First-principles data

When PbZrO3 (Pbam) is measured, the volume is 14.27 Å³/atom (100 K, diffraction). According to r2SCANh, cubic PbZrO3 has an atomic volume of 14.3 Å³/atom. At the r2SCAN+rVV10 level, cubic La3AlBr3 [Pm-3m] shows a calculated E_gap of 0.00 eV. At the r²SCAN level, sulvanite-type Cu3VTe4 shows an atomic volume of 25.8 Å³/atom. According to r2SCAN+rVV10, RbGeI3 [Pm-3m] has a modulus of elasticity in shear of 13 GPa and a Young modulus of 34 GPa.